DFT results

| Crystal | Symmetry | Case | measured | Theory | Remark | Result |
|---|---|---|---|---|---|---|
| Fe<sub>3</sub>C<sub>2</sub> | Cmcm | - | - | HISS | doubtful: it relaxed to a cell whose proportions differ from the given one's by over 8% | net magnetization 1.60 μ_B/atom |
| LiICl<sub>2</sub> | P6<sub>3</sub>/mmc | - | - | PBEsol | - | mean atomic volume 26.4 Å^3/atom |
| PbFe4As10O22 | P-1 | - | volume 15.02 Å³/atom (diffraction) | r2SCAN+rVV10 | not the ground state | mean atomic volume 14.7 Å^3/atom |
| ordered Cd<sub>0.5</sub>Zn<sub>0.5</sub>S<sub>0.25</sub>Se<sub>0.75</sub> | P3m1 | - | - | PBEsol | - | electron effective mass m* 0.09 m_0 |
| Pd<sub>3</sub>In | Pm-3m | -0.8% uniaxial strain along [111] | - | PBEsol | - | electronic density of states near the Fermi level (within about 0.2 eV) 0.823 states/eV per atom; mean Fermi velocity ⟨v<sub>F</sub>⟩ 3.530 10⁵ m/s; total energy per atom referenced to zero strain 0.672 meV atom⁻¹; uniaxial stress (tension positive) -1.586 GPa |
| CaGeBr<sub>6</sub> | Fm-3m | - | - | r2SCAN | doubtful: the gap is so narrow that the bands may be inverted | electron effective mass m* 0.28 m_0 |
| Sc<sub>2</sub>PdNi<sub>3</sub>Al<sub>2</sub> | P3m1 | - | - | LDA | - | calculated VBM–CBM gap 0.00 eV |
| MgCu2-type ScNi<sub>2</sub> | - | - | a = 6.906 Å (diffraction) | PBEsol | - | crystal density 6.824 g/cm^3; mean nearest-neighbour (NN) spacing 2.547 Å; unit cell dimension a 6.812 Å; mean distance between the scandium site and the 16 closest atoms 2.855 Å |